First-principles data

PBE0 predicts that In2PAs (space group P3m1, No. 156) has a calculated largest energy gap near the Fermi level of 1.378 eV and a calculated HOMO-LUMO gap of 1.378 eV.
PBE0@PBE predicts that a neutral vacancy on the Se sublattice (VSe) (site 3 of 3) in W2SSe3 (space group P-3m1, No. 164) (36-atom cell) has a calculated HOMO-LUMO gap of 1.326 eV.
PBEsol predicts that a neutral Si antisite on the C site (SiC) (next to 1 Hf and 3 Si) in HfSiC2 (space group P6_3mc, No. 186) (32-atom cell, from the pure elements) has an energy of formation of 0.7 eV.
AM05 predicts that VMo3Co4Si4 (space group P-43m) (remark: doubtful: it includes the strain energy of another functional's geometry) has an alloy formation enthalpy from the F-43m parent compounds VCoSi and MoCoSi of -3.283 meV per atom.
PBE gives the (11-20) surface of Si2CGe (space group P3m1, No. 156) (5.3 Å film) a surface energy of 1.0 J m⁻².
PET-MAD-S 1.6 (machine-learned potential) predicts that Pb2Ge2TeSe3 (space group Cm, No. 8) has a compression modulus of 23 GPa.
PBEsol predicts that TiHfGe2Si2 (space group F222, No. 22) has a volume of 16 A^3/atom.
PBEsol predicts that the (101) surface of khatyrkite (Al2Cu) (3.7 Å film) has a mean NN distance of 2.467 Å, a height difference between the highest and lowest nuclei in the film of 2.327 Å and a separation of the closest pair of atoms of 2.447 Å.
PBE predicts that the (110) surface of CrAu4 (space group I4/m, No. 87) (9.3 Å film) has a WF of 5.0 eV.
PBEsol gives a neutral N antisite on the C site (NC) in ZrNbCN (space group R3m, No. 160) (28-atom cell) a density of states within about 0.4 eV of the Fermi energy of 0.333 states/eV per atom.
rev-vdW-DF2 predicts that a (10-10) film of Zn (about 11 Å thick, with Mg for the outermost Zn) has a WF of 3.8 eV.
LDA predicts that the (001) surface of ε-Ti2N (space group P4_2/mnm, No. 136) (6.0 Å film) has a WF of 3.1 eV.
r2SCAN gives a neutral Sn vacancy (site 2 of 2) in PbSn4Te5 (space group I4/mmm) (30-atom cell) a mean outward relaxation of the nearest neighbours around the defect of -0.002 Å and a maximum atomic displacement in the host lattice of 0.198 Å.
PBEsol gives K5NaSb2O8 (space group P2, No. 3) a ρ_calc of 3.839 g/cm^3, a mean NN distance of 2.208 Å, a lattice parameter a of 5.651 Å, a lattice parameter b of 7.426 Å, a unit-cell parameter c of 6.303 Å and an interaxial angle β in the conventional cell of 105.3 degrees.
vdW-DF-C09 predicts that MgLa6Al (space group P4/mmm, No. 123) has a density of states within about 0.4 eV of the Fermi energy of 1.218 states/eV per atom.
r2SCAN predicts that Mo3CrN4 (space group P-3m1) has a density of states within about 0.4 eV of the Fermi energy of 0.477 states/eV per atom.
PBE gives a (110) surface slab of InZrCN (about 9 Å thick (on the ordered crystal's own axes), with Ga for the outermost In) a WF of 3.9 eV.
HSE06@PBE gives Al2GeSiO7 (space group Cm, No. 8) a calculated largest energy gap near the Fermi level of 5.704 eV and a calculated HOMO-LUMO gap of 5.704 eV.
PET-OMat-S (machine-learned potential) gives a neutral vacancy on the Mo sublattice (VMo) (next to 6 Se) in MoSeTe (space group P-6m2, No. 187) (24-atom cell, from the pure elements) (remark: doubtful: it includes the strain energy of another functional's geometry) an energy of formation of 4.6 eV.
r2SCAN+rVV10 gives the (100) surface of ZrCoH3 (space group Cmcm, No. 63) (5.3 Å film) a calculated band-gap energy of 0.0 eV.
PBEsol gives Ag2CO3 (space group P2_1/m, No. 11) a calculated band-gap energy of 0.5 eV. Measurements on it find a band gap of 2.5 eV (monoclinic).
HSE06 gives a freestanding sheet of 2H-GaS (3 layers) an electron affinity (EA) of 3.7 eV.
r2SCAN predicts that Fe at the Pt position (FePt) in half-Heusler ScPtSb (1 in 8) (remark: doubtful: the moment doesn't fit the electron count, so bands are partly filled on this k-mesh) has a total magnetic moment per cell of 1.778 μB and a highest spin moment of any atom of 1.964 μB.
PET-OMat-S (machine-learned potential) predicts that Fe4Ni (space group I4/m, No. 87) has a volume of 12 A^3/atom.
HSE03 gives the (110) surface of chalcopyrite ZnGeP2 (space group I-42d) (3.9 Å film) a calculated band-gap energy of 1.8 eV. Measurements on bulk ZnGeP2 (I-42d) find a band gap of 2.0 eV (single crystal, absorption edge and electroreflectance).
PBE gives the (11-20) surface of Zn5S3Se2 (space group R3m, No. 160) (5.7 Å film) (remark: doubtful: it includes the strain energy of another functional's geometry) a surface energy of 0.4 J m⁻².
PW91 predicts that Ga substituting for Si (next to 3 Si and 1 Sn) in SiSn (space group R3m) (25% Ga) has a density of states within about 0.4 eV of the Fermi energy of 0.243 states/eV per atom.
rVV10 predicts that a freestanding sheet of PbO (space group P4/nmm, No. 129) (3 layers) has an ionization potential (IP) of 4.4 eV.
r2SCAN gives a neutral Ge antisite on the Si site (GeSi) (next to 1 Ge, 4 Si and 5 W) in W2GeSi3 (space group P2/m, No. 10) (24-atom cell, from the pure elements) an energy of formation of 0.8 eV.
LDA predicts that the (11-20) surface of CuPt-ordered Ga2AsSb (space group R3m, No. 160) (8.3 Å film) has a calculated smallest direct gap of 0.875 eV. Measurements on bulk GaAs0.5Sb0.5 (alloy, F-43m) find a band gap of 0.81 eV.
HSE06+D3(BJ) gives In3Al5P8 (space group Cm, No. 8) a calculated largest energy gap near the Fermi level of 2.164 eV and a calculated HOMO-LUMO gap of 2.164 eV.
PBE gives a neutral vacancy on the S sublattice (VS) (site 3 of 3) in W2S3Te (space group P3m1, No. 156) (24-atom cell, from the pure elements) (remark: doubtful: it includes the strain energy of another functional's geometry) an energy of formation of 3.4 eV.